Calculated properties

Formula  Symmetry  Case  Functional  Result  measured
orthorhombic BIT  Aea2  -  HSE06  volume 13.0 Å³ per atom  Bi4Ti3O12 (Fmmm): volume = 12.97 Å³/atom (diffraction)
fluorite-type PtSn2  Fm-3m  -  phonons alone in r2SCAN, at 300 K  mean free path of electrons at 300 K in r2SCAN 14.0 nm  -
RbMo3Te3  P6_3/m  -  r2SCAN  formation energy -0.60 eV per atom  -
(1 1 0) MgNi2Sn surface  Fm-3m  non-spin-polarized  r2SCAN  work function 4.21 eV  -